r2SCAN run on antiperovskite Ba3SnO (Pm-3m), +3% biaxial strain in the (001) plane finished: theoretical density = 5.328 g/cm^3, average distance from each atom to its closest neighbor = 2.979 Å, minimum first-shell coordination distance d_min of O = 2.687 Å, longest O bond length in the first coordination shell = 2.815 Å, out-of-plane strain normal to (001) = -1.693 %
HSE06 run on AlAg (Pmma) finished: calculated energy band gap = 0.00 eV
HLE16 run on Ga2B2N3As (Imm2) finished: electron effective mass m* = 0.64 m_0
SevenNet-l3i5 (machine-learned potential) run on Ti2Ru7 (Fmmm) finished: atomic volume = 15.0 Å^3/atom
r2SCAN run on VNi7Ge2 (I4/mmm) finished: density of states N(E) averaged over approximately EF ± 0.2 eV = 0.433 states/eV per atom
HSE06 run on SrEuPd2As2 (Imm2) finished: net spin moment = 1.14 μ_B/atom
r2SCAN run on La3Ru2Ge3 (C2/m) finished: density of states N(E) averaged over approximately EF ± 0.2 eV = 0.474 states/eV per atom, G_VRH = 34.15 GPa, VRH Young's modulus = 86.67 GPa, νH = 0.269, longitudinal wave speed cL in a polycrystal = 3.835 km/s, polycrystalline shear wave velocity = 2.155 km/s
LDA run on PdSi (Pm-3m) (remark: doubtful: it includes the strain energy of another functional's geometry) finished: total energy with respect to the Pnma structure = 286.3 meV per atom
PBEsol run on PbCd3Se2S2 (P1), ordered P1 structure with 50% unlike-atom pairs finished: atomic volume = 26.4 Å^3/atom
PET-OMat-S (machine-learned potential) run on CaLaGaGe (Amm2) finished: lowest ω_opt(Γ) (< 0 if imaginary) = 95.19 1/cm
SevenNet-l3i5 (machine-learned potential) run on Y4AuAsSe2 (P2/m), +1.6% uniaxial strain parallel to [010] finished: elastic strain energy = 0.941 meV per atom, uniaxial stress σ (positive in tension) = 0.749 GPa
MACE-MPA-0 (machine-learned potential) run on BaLaZnNbO6 (P1), -3% uniaxial strain parallel to [001] finished: elastic strain energy = 5.363 meV per atom, uniaxial stress σ (positive in tension) = -3.996 GPa
MACE-MPA-0+D3(BJ) (machine-learned potential) run on Ca3Mg2Cu2P4 (P-3m1) finished: atomic volume = 18.8 Å^3/atom
r2SCAN run on RhNiAgIn3 (Amm2), -2% biaxial strain in the (001) plane finished: longest Ni bond length in the first coordination shell = 2.757 Å, out-of-plane strain normal to (001) = 2.119 %
PBEsol+D3(BJ) run on Mg2Cd3S5 (I-4m2) finished: calculated energy band gap = 2.01 eV
r²SCAN+rVV10 run on ordered Ta0.25Nb0.75As0.5P0.5 (Cm), biaxially strained by +2.25% in the (001) plane finished: elastic strain energy = 15.55 meV per atom, mean in-plane stress σ∥ (positive = tensile) = 6.597 GPa
HSE06+D3(BJ) run on carbon diselenide (P4_2/mnm) finished: E_form = 0.81 eV atom⁻¹
PBEsol run on keatite (silica), +0.75% uniaxial strain parallel to [001] finished: average strain perpendicular to the loading direction = -0.152 %
HSE06 run on TaOsAgO6 (P312), biaxially strained by +2% in the (0001) plane finished: density of states N(E) averaged over approximately EF ± 0.2 eV = 0.114 states/eV per atom, degree of spin polarisation around EF = 100 %, largest single-site spin moment (m_max) = 1.765 Bohr magnetons
HSEsol run on TaTi2Se6 (C2/m), biaxially strained by -2.4% in the (001) plane finished: density of states N(E) averaged over approximately EF ± 0.2 eV = 0.307 states/eV per atom
HSE06 run on infinite-layer SrCuO2 (P4/mmm), (100) in-plane biaxial strain of -3.6%, no out-of-plane cell relaxation finished: density of states N(E) averaged over approximately EF ± 0.2 eV = 0.136 states/eV per atom, elastic strain energy = 30.31 meV per atom, mean in-plane stress σ∥ (positive = tensile) = -11.41 GPa
MVS run on TiReSe4 (P2/m) finished: density of states N(E) averaged over approximately EF ± 0.2 eV = 0.459 states/eV per atom
HSE06 run on NiMo5 (Cmmm) (remark: without LO-TO splitting) finished: highest Γ-point phonon frequency = 252 1/cm
r²SCAN+D3(BJ) run on silicon tetrafluoride (C2/c) (remark: doubtful) finished: atomic volume = 13.6 Å^3/atom; vs lab value: SiF4 (I-43m): volume 15.83 Å³/atom (diffraction)
MACE-MPA-0 (machine-learned potential) run on AlZn2SbO6 (R3) finished: C44 = 78.40 GPa, νH = 0.296, longitudinal wave speed cL in a polycrystal = 7.133 km/s, polycrystalline shear wave velocity = 3.837 km/s, θD^el = 583.3 K
GW (G₀W₀@r²SCAN) run on orthorhombic AgCNS, -1% uniaxial strain parallel to [001] finished: calculated energy band gap = 3.91 eV; vs lab value: AgCNS (C2/c): band gap 3.4 eV (powder, nanostructure, diffuse reflectance)
TM run on C26H12Se8 (P-1), in the C26H12S8 lattice finished: calculated lowest direct bandgap = 1.258 eV
r2SCAN run on NbRuIrCu (Pmmm) finished: E_form = -0.27 eV atom⁻¹
r2SCAN run on Cu3AsSe4 (I-42m), biaxially strained by +1.5% in the (110) plane finished: atomic volume = 21.8 Å^3/atom
LDA run on manganese telluride (P6_3/mmc), biaxially strained by -2% in the (0001) plane finished: density of states N(E) averaged over approximately EF ± 0.2 eV = 0.583 states/eV per atom, average vF = 2.549 10⁵ m/s, largest single-site spin moment (m_max) = 3.407 Bohr magnetons, elastic strain energy = 4.840 meV per atom, mean in-plane stress σ∥ (positive = tensile) = -1.867 GPa; vs lab value: unstrained MnTe (hexagonal NiAs type, P63/mmc): ordered moment 4.8 μB (for Mn, neutron diffraction)
PET-OMAD-S (machine-learned potential) run on PbN3Br (P2_1/m) finished: E_form = -0.09 eV atom⁻¹
HSE06 run on Cd4MnPd5 (P4/mmm), opposite spins on successive (110) layers finished: density of states N(E) averaged over approximately EF ± 0.4 eV = 0.260 states/eV per atom, largest single-site spin moment (m_max) = 4.524 Bohr magnetons